DFT results

MgZn2O3 (space group P3m1) (+1.5% biaxial strain in the (0001) plane) was studied in LDA, where its volume equals 11.5 Å³/atom.
Within LDA, PbSnO2 (space group Cmc21) (at 4.5 GPa) is found to have a volume of 15.6 Å³/atom.
Within PBEsol, WTiV$_2$Si$_4$ (space group Pmm2, no. 25) (-2.25% (100) biaxial strain) is found to have a volume of 13.4 Å³/atom.
In2Al2O3S3 (space group R3) (at 10 GPa) was studied in PBE, where its volume equals 13.7 Å³/atom.
Within r²SCAN, palladium monosilicide (space group Pm$\bar{3}$m, no. 221) (under 1.5 GPa) is found to have a volume of 13.9 Å³/atom. In experiments on PdSi (Pnma) at ambient pressure, the volume is 14.51 Å³/atom (diffraction).
Hf$_2$SiGe$_3$N$_8$ (space group Cm, no. 8) was studied in PET-OMAD-S (machine-learned potential), where its volume equals 10.8 Å³/atom.
Li2NbBiO6 (space group R3) was studied in MACE-MPA-0 (machine-learned potential), where its volume equals 12.4 Å³/atom.
Within PBEsol, In2AlAs3 (space group P3m1) is found to have a volume of 26.4 Å³/atom.
AgPbAs (space group P4$_2$/mmc, no. 131) (under 3 GPa) was studied in SevenNet-l3i5 (machine-learned potential), where its volume equals 27.3 Å³/atom.
Pb$_2$CaCl$_6$ (space group I4/mmm, no. 139) was studied in PET-MAD-S 1.6 (machine-learned potential), where its volume equals 29.7 Å³/atom.
MgZnSn2O6 (space group R3) was studied in PBEsol, where its volume equals 11.4 Å³/atom.
Pb$_3$ZrSn$_2$O$_9$ (space group Pmm2, no. 25) was studied in PBE, where its volume equals 14.5 Å³/atom.
Within Tersoff (force field), GeSi$_9$ (space group R3m, no. 160) is found to have a volume of 20.3 Å³/atom.
Within PBEsol, zinc-blende ZnS (space group F$\bar{4}$3m, no. 216) (-0.5% (001) biaxial strain) is found to have a volume of 19.1 Å³/atom. Experiment gives unstrained ZnS (F-43m) a volume of 19.09 Å³/atom (diffraction).
lead-tin yellow type I (Pb$_2$SnO$_4$) (space group P4$_2$/mbc, no. 135) was studied in CHGNet 0.3.0 (machine-learned potential), where its volume equals 18.4 Å³/atom.
Within PBE, ZrFeSi$_2$ (space group Immm, no. 71) is found to have a volume of 14.3 Å³/atom.